Ba2SmInTe5 (Cmc21): calculated and measured properties

Volume: calculated: DFT (LDA) 34.08 Å³/atom; DFT (PBEsol) 35.27 Å³/atom; LAK 39.69 Å³/atom; r²SCAN+D4 37.01 Å³/atom; hybrid DFT (HSE06) 37.33 Å³/atom; DFT (r2SCAN) 37.59 Å³/atom; optB86b-vdW 36.18 Å³/atom; MS2 36.61 Å³/atom; BEEF-vdW 38.64 Å³/atom; rev-vdW-DF2 36.32 Å³/atom; DFT (PBE) 37.73 Å³/atom; vdW-DF2 40.91 Å³/atom; revTPSS 36.59 Å³/atom; PBE0 37.3 Å³/atom | expt.: 35.76 Å³/atom (153 K, diffraction)